Calculated properties

| Formula | Space group | Case | observed | Theory | Remark | Result |
|---|---|---|---|---|---|---|
| wurtzite-type AlN with magnesium substituted on 16.7% and tantalum on 8.33% of the cation sites | - | (0001) film at +1% biaxial strain, one quasi-random Al36Mg8Ta4N48 cell | - | LDA | not checked against measurements | lattice constant a 3.195 Å; lattice constant c 4.940 Å |
| Al0.67Sc0.33N:Y (8.33 cat%), layered hexagonal structure with the layers fixed flat | - | clamped to the wurtzite phase's (0001) plane at -1% biaxial strain, one quasi-random Al28Sc16Y4N48 cell | - | r2SCAN | not checked against measurements | lattice constant a 3.295 Å; lattice constant c 4.646 Å |
| wurtzite-type GaN with lithium substituted on 8.33% and hafnium on 16.7% of the cation sites | - | stress-free, one quasi-random Ga36Hf8Li4N48 cell | - | LDA | not checked against measurements | lattice constant a 3.230 Å; lattice constant c 5.138 Å |
| polar orthorhombic (Pca21) ZrO2 with Ti on 6.25% of the cation sites | - | (001) film at +2% biaxial strain, one quasi-random Zr30Ti2O64 cell | - | r²SCAN+rVV10 | not checked against measurements | lattice constant a 5.370 Å; lattice constant b 5.141 Å; lattice constant c 5.020 Å |
| rs-AlN doped with 6.25% O (anion-site basis) and containing 2.08% compensating cation vacancies (cation-site basis) | - | stress-free, Al47N45O3 cell | - | r²SCAN+rVV10 | not checked against measurements | lattice constant a 4.030 Å |
| rutile TiO2 | - | (111) film strained 25% of the way to the lattice of WO2, space group C2/c, the ideal rutile cell's axes a ≤ b | - | LDA | not checked against measurements | lattice constant a 4.594 Å; lattice constant b 4.594 Å; lattice constant c 2.909 Å; volume per formula unit 30.69 Å³; largest deviation of a cell angle from 90° 0.9 degrees |
| sphalerite-type GaN with Ca and Si occupying 4.17% and 4.17% of the cation sublattice, respectively | - | stress-free, one quasi-random Ga44Ca2Si2N48 cell | - | LDA | not checked against measurements | lattice constant a 4.471 Å |
| tetragonal SrAg2Si2 | I4/mmm | - | a = 4.38, c = 10.48 Å | PBEsol | - | lattice constant a 4.3354 Å; lattice constant c 10.3898 Å |
| trigonal ditantalum nitride | P-3m1 | - | a = 3.048, c = 4.918 Å (Mo2C type, pseudohexagonal) | r2SCAN | - | lattice constant a 3.074 Å; lattice constant c 4.895 Å |
| polar orthorhombic (Pca21) ZrO2 with La on 3.12% of the cation sites, Y on 3.12% of the cation sites and compensating vacancies on 1.56% of the O sites | - | stress-free, one quasi-random Zr30LaYO63 cell | - | r2SCAN | not checked against measurements | lattice constant a 5.303 Å; lattice constant b 5.089 Å; lattice constant c 5.131 Å |
| layered hexagonal (held flat) AlN with Sc on 50% of the cation sites | - | clamped to the wurtzite phase's (0001) plane at -2% biaxial strain, one quasi-random Al24Sc24N48 cell | - | r²SCAN+rVV10 | not checked against measurements | lattice constant a 3.317 Å; lattice constant c 4.536 Å |
| Ruddlesden-Popper phase Ca3Zr2O7 | - | stress-free, space group Cmc21, the ideal Ruddlesden-Popper cell's axes a ≤ b | - | r²SCAN+rVV10 | - | lattice constant a 4.031 Å; lattice constant b 4.031 Å; lattice constant c 19.742 Å; volume per formula unit 160.35 Å³ |